DFT results

Within PET-MAD-S 1.6 (machine-learned potential), Sn7Ge2Si7 (space group #156) is found to have a B0 of 58 GPa. Within PBEsol, A-type scandia (remark: doubtful) is found to have an orientationally averaged effective hole mass (harmonic average) of 0.796 mₑ. Within AM05, Pt4GeSi3 (space group #36) is found to have a near-Fermi-level density of states (DOS, window half-width ≈ 0.4 eV) of 0.253 states/eV per atom. Within MACE-MPA-0 (machine-learned potential), Al4B4Sb5As3 (space group #156) (remark: without LO-TO splitting) is found to have a top zone-centre optical mode of 500 cm^-1. InAlAsSb (space group #25) (+3% biaxial strain in (100), no Poisson relaxation) was studied in PBE+D4, where its calculated band gap equals 0.00 eV. Mg2CdZn3O6 (space group #8) (-1.5% strain applied along the [001] axis) was studied in HSE06@PBE, where its calculated Eg (direct) equals 2.826 eV. Th3Si2 (space group #127) (ε_biax = +1% in the (100) plane) was studied in SevenNet-l3i5 (machine-learned potential) (remark: without LO-TO splitting), where its top zone-centre optical mode equals 302 cm^-1. gold was studied in PBEsol, where its elastic stiffness constant C44 equals 34.89 GPa, its νH equals 0.435, its polycrystalline longitudinal sound velocity equals 3.278 km/s, its vt (polycrystal) equals 1.110 km/s and its Debye temperature from elastic constants equals 146.1 K. When it is measured, the C44 is 42.4 GPa (single crystal, 300 K), the Poisson's ratio is 0.44 (293 K), the longitudinal speed of sound is 3.24 km/s (polycrystal, 295 K), the transverse speed of sound is 1.2 km/s (approximate) and the Debye temperature is 165 K (fcc). Within PW91, CaCuOS (space group #47) (remark: doubtful) is found to have a near-Fermi-level density of states (DOS, window half-width ≈ 0.2 eV) of 0.229 states/eV per atom. Within PET-OMAD-S (machine-learned potential), Na2Cd3Te4 (space group #215) is found to have a cell volume per atom of 33.6 Å^3/atom. Within PBE, NiY2SnS6 (space group #187) is found to have a near-Fermi-level density of states (DOS, window half-width ≈ 0.2 eV) of 0.318 states/eV per atom. Within PBEsol, RePdAgIn (space group #216) (under 4 GPa pressure) (remark: without LO-TO splitting) is found to have a top zone-centre optical mode of 173 cm^-1. Ga3NO3 (space group #166) (+2% strain applied along the [11-20] axis) was studied in PBE, where its cell volume per atom equals 10.8 Å^3/atom. Ga4AlP5 (space group I-4) was studied in PBEsol, where its cell volume per atom equals 20.2 Å^3/atom. Within r2SCAN, tetragonal cesium superoxide (space group #139) (under 6 GPa pressure) is found to have a cell volume per atom of 19.5 Å^3/atom. When CsO2 (I4/mmm) at ambient pressure is measured, the volume is 24.55 Å³/atom (diffraction). Within MACE-MPA-0+D3(BJ) (machine-learned potential), Ga2Al5As7 (space group #5) (C2 atomic arrangement with 48% mixed pairs) is found to have a cell volume per atom of 22.8 Å^3/atom.